Calculated properties

formula	space group	case	method	remark	result	measured
In4Si3GeO14	R-3m	-	PBE+D3(BJ)	-	hole mass (harmonic mean over directions) 3.266 m_e	-
Mo4Se5S3	Cm	phosphorus substituting for selenium (site 2 of 5), x_P = 20%	optB88-vdW	-	calculated gap between filled and empty levels 0.000 eV	-
NaZnAs (100)	P4/nmm	10.3 Å thick film	PBE+D3(BJ)	doubtful: it includes the strain energy of another functional's geometry	surface energy 0.76 J/m2	-
BiSbSe2Te	R3m	two-dimensional (2D) nanosheet, layer number N = 1	PBE+D3(BJ)	-	formation energy -0.17 eV/atom	-
IrAgTe4 (010)	P2_1/c	13.2 Å thick film	LDA	-	work function 4.74 eV	-
alpha-SnO	P4/nmm	sheet, 3 layers	PBE+D3(BJ)	-	calculated band gap 0.50 eV	SnO (P4/nmm): optical gap = 4.2 eV (nanostructure, 1 layer, electron energy-loss onset)
TiBi2AlO6 (11-20)	R-3	8.3 Å thick film	PBEsol	-	surface energy 0.83 J/m2	-
Mg3ZnO4 (11-20)	P3m1	4.9 Å thick film	HSE06@PBE	-	ionization potential 6.75 eV	-
As	Cmce	sheet, 1 layer	PBEsol+D3(BJ)	-	ionization potential 4.14 eV	-
Na2Si2Se5	Cmcm	neutral silicon vacancy (site 1 of 2), 36-atom supercell	PBEsol	-	mean outward shift of the defect site's first shell of neighbours -0.067 Å; largest shift of a host atom 0.867 Å	-
orthorhombic Sr2Si (010)	Pnma	7.7 Å thick film	PBE	-	work function 2.71 eV	-
HfSnS2Se2	Pm	-	HSEsol	doubtful: the gap is so narrow that the bands may be crossed or inverted	calculated smallest direct gap 1.052 eV	-
Ta2O5	Pmmn	-	PBEsol	-	volume 13.8 Å³/atom	Ta2O5 (Pmmm): volume = 12.73 Å³/atom (diffraction)
InGaAs2	P1	-	PBEsol0	doubtful: the step to a band edge, which was taken from another method's bands, may not hold here	calculated widest gap near the Fermi level 1.253 eV; calculated gap between filled and empty levels 1.253 eV	Ga0.5In0.5As (alloy, F-43m): band gap = 0.72 eV (polycrystal, 300 K, direct, n = 5e16 to 2.5e18 cm-3, photoconductivity)
FeB (110)	I4_1/amd	5.1 Å thick film	PET-OMat-S (machine-learned potential)	-	surface energy 2.18 J/m2	-
HfSnTe2Se2	C2	-	PET-OMat-S (machine-learned potential)	-	volume 37.8 Å³/atom	-